Computed values

Al4CuPd2 in P4/mmm by PET-MAD-S 1.6 (machine-learned potential) (remark: without LO-TO splitting) => highest optical phonon frequency at Γ 327 cm-1
Li3NbO4 (lithium orthoniobate) in I4/mmm, P = 6 GPa by r2SCAN (remark: without LO-TO splitting) => highest optical phonon frequency at Γ 712 cm-1
Al2Fe7 in P-3m1, ε_biax = +3.6% in the (0001) plane by MACE-MPA-0 (machine-learned potential) => lowest Γ-point phonon frequency excluding acoustic modes (imaginary reported as negative) 108.8 cm-1
PtNi3 in R-3m, +3% shear strain between [1-100] and [0001] by PET-OMat-S (machine-learned potential) => lowest Γ-point phonon frequency excluding acoustic modes (imaginary reported as negative) 67.26 cm-1
ordered In0.5Al0.5N in Pmm2 by PBEsol => mean atomic volume 12.8 Å^3/atom
AuBa2O3 in Immm by LDA => density of states within about 0.2 eV of the Fermi energy 0.077 states/eV per atom
CdAgCsO2 in C2/m by r2SCAN+D3(BJ)-ATM => computed smallest direct gap 0.377 eV
ordered TiS0.5Se0.5Te in P3m1 by r2SCAN+rVV10 => density of states within about 0.2 eV of the Fermi energy 0.393 states/eV per atom
α-B in R-3m, +0.75% uniaxial strain along [11-20] by rMS-RPBEl => mean atomic volume 7.4 Å^3/atom [lab value: unstrained B (R-3m): volume = 7.32 Å³/atom (diffraction)]
Ba6Se3TeS2 in C2/m, ε_biax = -1% in the (001) plane by PBEsol => lowest Γ-point phonon frequency excluding acoustic modes (imaginary reported as negative) 47.31 cm-1, relative permittivity εr (electronic contribution, averaged over directions) 5.551, static refractive index n(0) averaged over directions 2.356
ordered Ga0.25In0.75As0.5P0.25Sb0.25 in Cm by r2SCAN => mean atomic volume 27.8 Å^3/atom
beta-tin in I4_1/amd, -3.6% uniaxial strain parallel to [100] by HSE12s => density of states within about 0.2 eV of the Fermi energy 0.403 states/eV per atom, mean magnitude of the group velocity on the Fermi surface 14.43 10⁵ m/s, σ_uniaxial (tensile > 0) -1.735 GPa
KH2N in P2_1/m by HSE06 => computed bandgap energy 3.61 eV
Au5Ag in P-62m, +1.5% shear strain between [0001] and [11-20] by PET-OMAD-S (machine-learned potential) (remark: without LO-TO splitting) => highest optical phonon frequency at Γ 150 cm-1
Pd4Se in P-42_1c, +2.4% uniaxial strain parallel to [001] by AM05 => mean atomic volume 15.4 Å^3/atom
TlPbRbBr6 in P312, ε_biax = -0.75% in the (11-20) plane by PBEsol+D3 (remark: doubtful: it relaxed to a cell whose proportions differ from the given one's by over 8%) => computed bandgap energy 0.86 eV